crystal	symmetry	system	method	remark	cell volume per atom [Å³/atom]	measured
Mg3ZnO4	P-43m	-1.5% biaxial strain in the (001) plane	PET-OMat-S (machine-learned potential)	-	12.2	-
Hg4Se3S	P-43m	-1.2% biaxial strain in the (001) plane	PBEsol	-	27.9	-
C3 Ge5 Si2	Cm	P = 12 GPa	r2SCAN	-	12.9	-
LiCrMn3O8	P-1	-	PET-OMat-S (machine-learned potential)	-	11.6	-
NbSiC2	P3m1	-1% biaxial strain in the (0001) plane	PBEsol	-	12.0	-
In1 N4 Y3	C2/c	-	r2SCAN	-	14.2	-
S4 Se1 Te1 Zn6	P3m1	-	PET-MAD-S 1.6 (machine-learned potential)	-	21.5	-
Ga4 Na1	I4/mmm	-	LDA	-	18.7	volume = 20.17 Å³/atom (diffraction)
C6 Hf1 Nb1 Ta3 Zr1	Cm	uniaxial strain ∥ [001]: +0.75%	r2SCAN	-	11.7	-
CuPt-ordered Ga2PAs	-	-	PET-OMat-S (machine-learned potential)	-	22.3	-
Ga2 Se1 Te1	P-3m1	-	r²SCAN+rVV10	-	27.5	-
Sm3YFe8P8	P4/mmm	-	PBE	-	14.3	-
wurtzite HgSe	P63mc	-	PBEsol	doubtful	29.0	HgSe (F-43m): volume = 28.15 Å³/atom (diffraction)
Al5P4As	I-4	-	PBEsol	-	20.9	-
AlB2-type TiB2	P6/mmm	-3% isotropic strain within the (11-20) plane	r2SCAN	-	8.1	unstrained TiB2 (P6/mmm): volume = 8.55 Å³/atom (diffraction)
Mo1 O9 W2	Cmmm	-	PBEsol	-	15.0	-